DFT results

With GGA-PBEsol, we obtain for In3Al2Sb5 [Imm2, no. 44] a lowest optical-branch frequency at the BZ center (negative for an imaginary mode) of 37.03 cm^-1, a direction-averaged lattice contribution to the thermal conductivity at 300 K of 10.01 W/(m K) and a directionally averaged lattice thermal conductivity at 300 K without isotope scattering of 10.05 W/(m K).
Calculations on SrCu5 [F-43m] with GGA-PBEsol yield a volume of 15 Å³/atom. In experiments on SrCu5 (P6/mmm), the volume is 16.21 Å³/atom (diffraction).
With PET-MAD-S 1.6 (machine-learned potential), we obtain for In4Al2AsBi5 [P3m1, no. 156] a Hill-averaged shear modulus G_H of 21.17 GPa, a VRH Young's modulus of 54.25 GPa, an elastic stiffness constant C11 of 74.39 GPa, an elastic stiffness constant C12 of 27.49 GPa, an elastic stiffness constant C13 of 22.54 GPa and an elastic stiffness constant C33 of 77.71 GPa.
With r²SCAN, we obtain for Sn8GeSi [I-4, no. 82] a volume of 32 Å³/atom.
With SCAN, we obtain for Ba2ZrFeO6 [Fm-3m, no. 225] a magnetic moment per atom of 0.2 Bohr magnetons per atom.
With HSE06, we obtain for Sc2AgZn [P4/mmm, no. 123] a DOS near E_F (about ±0.2 eV) of 0.563 states/eV per atom and a ⟨v_F⟩ of 4.336 10⁵ m/s.
With PBEsol+DMFT, we obtain for Mn3Ga2Al [Cmmm, no. 65] a largest paramagnetic-state d-shell local moment at long times of 2.728 μ_B and a largest instantaneous d-shell moment m_inst of 3.088 μ_B.
With WC, we obtain for Mg4ZnSe5 [I4/m, no. 87] a ΔH_f of -1.2 eV/atom.
With PET-OMat-S (machine-learned potential), we obtain for L10 AuCu (uniaxially strained by +1% along [110]) (remark: without LO-TO splitting) a highest-frequency Γ mode without LO–TO splitting of 187 cm^-1.
Calculations on Rb2TlPO4 [I-42m, no. 121] with AM05 yield an electron effective mass of 1.94 m₀.
Calculations on La3In2Ga [P-3m1] with optB88-vdW yield a calculated band gap of 0.0 eV.
Calculations on Cs2Cu2Cl2IBr [Amm2, no. 38] (uniaxially strained by +4.5% along [001]) with optPBE-vdW yield a calculated E_g (direct) of 1.630 eV.